Computed values

monoclinic Ge₅C₃ (space group Cm) was studied in GFN1-xTB (tight binding), where its cell volume per atom equals 15.5 Å3/atom. Within DFT (r2SCAN), trigonal TiO₂ (space group P3₂21) (+0.8% uniaxial strain along [1-100]) is found to have a cell volume per atom of 19.8 Å3/atom. In the lab, unstrained TiO2 (P42/mnm) shows a volume of 10.41 Å³/atom (diffraction). Within MACE-MPA-0 (machine-learned potential), orthorhombic Hf₆ZrTaN₈ (space group Fmm2) (+2% biaxial strain in the (100) plane) is found to have a cell volume per atom of 11.9 Å3/atom. TaNi3GeSi3 (space group Pm) was studied in revTPSS, where its cell volume per atom equals 13.1 Å3/atom. L10 NiFe (+1.6% uniaxial strain along [001]) was studied in DFT-PBEsol, where its cell volume per atom equals 10.8 Å3/atom. In the lab, unstrained NiFe (P4/mmm) shows a volume of 11.49 Å³/atom (diffraction). CsCl-type LiHg (space group Pm-3m) was studied in DFT-PBE, where its cell volume per atom equals 18.9 Å3/atom. In experiments on it, the volume is 17.76 Å³/atom (diffraction). Within DFT-PBE, TaWSi2C4 (space group P3m1) is found to have a cell volume per atom of 12.1 Å3/atom. Within PET-OMat-S (machine-learned potential), SrCaMn2Bi4 (space group P4mm) (+2.4% uniaxial strain along [100]) (remark: not the ground state) is found to have a cell volume per atom of 29.3 Å3/atom. Within GFN1-xTB (tight binding), rhombohedral SnGeC₈ (space group R3m) is found to have a cell volume per atom of 8.4 Å3/atom. hexagonal LiMg (space group P6̄m2) (-1.5% biaxial strain in the (10-10) plane) was studied in CHGNet 0.3.0 (machine-learned potential), where its cell volume per atom equals 20.9 Å3/atom. vacancy-ordered double perovskite Rb₂TeCl₆ (space group Fm3̄m) was studied in PET-MAD-S 1.6 (machine-learned potential), where its cell volume per atom equals 30.4 Å3/atom. As measured, it has a volume of 29.66 Å³/atom (diffraction). tetragonal In₂Hf₂O₅Se₂ (space group I4/mmm) (at 4 GPa) was studied in DFT-PBEsol, where its cell volume per atom equals 16.4 Å3/atom. orthorhombic Rb₂SrSnIBr₅ (space group Pmmm) (at 0.5 GPa) was studied in DFT (LDA), where its cell volume per atom equals 38.3 Å3/atom. trigonal Na₂BiAsSnS₆ (space group P3) was studied in DFT (LDA), where its cell volume per atom equals 22.4 Å3/atom. Within optB86b-vdW, wurtzite InAs is found to have a cell volume per atom of 29.0 Å3/atom. When InAs (F-43m) is measured, the volume is 27.79 Å³/atom (diffraction). hexagonal SnO₂ (space group P6₂22) was studied in DFT-PBEsol, where its cell volume per atom equals 22.6 Å3/atom. Measurements on SnO2 (P42/mnm) find a volume of 11.91 Å³/atom (diffraction). CsTlHfF6 (space group P3m1) was studied in DFT-PBEsol, where its cell volume per atom equals 18.2 Å3/atom. tetragonal GeO₂ (-1% biaxial strain in the (001) plane) was studied in PET-OMAD-S (machine-learned potential), where its cell volume per atom equals 9.3 Å3/atom. Experiment gives unstrained GeO2 (P42/mnm) a volume of 9.20 Å³/atom (diffraction). tetragonal K₃MnF₅ (space group P4/mbm) was studied in PBE+U, where its cell volume per atom equals 18.7 Å3/atom. Within MACE-MPA-0 (machine-learned potential), CuPt-ordered Ga2AsSb (space group R3m) (-2% uniaxial strain along [1-100]) is found to have a cell volume per atom of 26.6 Å3/atom. tetragonal EuCo₉Au₄ (space group I4/mcm) was studied in PBE+U, where its cell volume per atom equals 15.1 Å3/atom. Within DFT (LDA), monoclinic Fe₅Co₂Ni₃ (space group P2/m) is found to have a cell volume per atom of 10.5 Å3/atom. Mo2SiGe3 (space group Pm) (+1% biaxial strain in the (001) plane) was studied in PET-OMat-S (machine-learned potential), where its cell volume per atom equals 15.9 Å3/atom. orthorhombic Nb₃WS₈ (space group Imm2) was studied in GFN1-xTB (tight binding) (remark: doubtful: this method may have relaxed the cell to another structure than the given one), where its cell volume per atom equals 16.8 Å3/atom. tetragonal NaCuB₂Te₄ (space group I422) (at 8 GPa) was studied in PET-MAD-S 1.6 (machine-learned potential), where its cell volume per atom equals 19.4 Å3/atom. hcp Ru (space group P63/mmc) (at 4 GPa) was studied in GFN1-xTB (tight binding), where its cell volume per atom equals 13.8 Å3/atom. In the lab, Ru (P63/mmc) at ambient pressure shows a volume of 13.55 Å³/atom (diffraction). Ba2SnPbO6 (space group Fm-3m) (+1.6% biaxial strain in the (110) plane) was studied in CHGNet 0.3.0 (machine-learned potential), where its cell volume per atom equals 16.0 Å3/atom. Within PBE+D2, KSr2AsI2 (space group P-6m2) is found to have a cell volume per atom of 38.2 Å3/atom. MnFe (space group P4/mmm) was studied in DFT-PBE (remark: doubtful), where its cell volume per atom equals 10.5 Å3/atom. rhombohedral Pt₃Zn₃Sn₂ (space group R3m) was studied in RPBE, where its cell volume per atom equals 20.4 Å3/atom. orthorhombic In₂Ga₂SeTe₃ (space group Pmm2) was studied in DFT-PBEsol, where its cell volume per atom equals 25.8 Å3/atom. monoclinic LiFeS₂ (space group C2/m) was studied in PET-OMat-S (machine-learned potential), where its cell volume per atom equals 14.2 Å3/atom.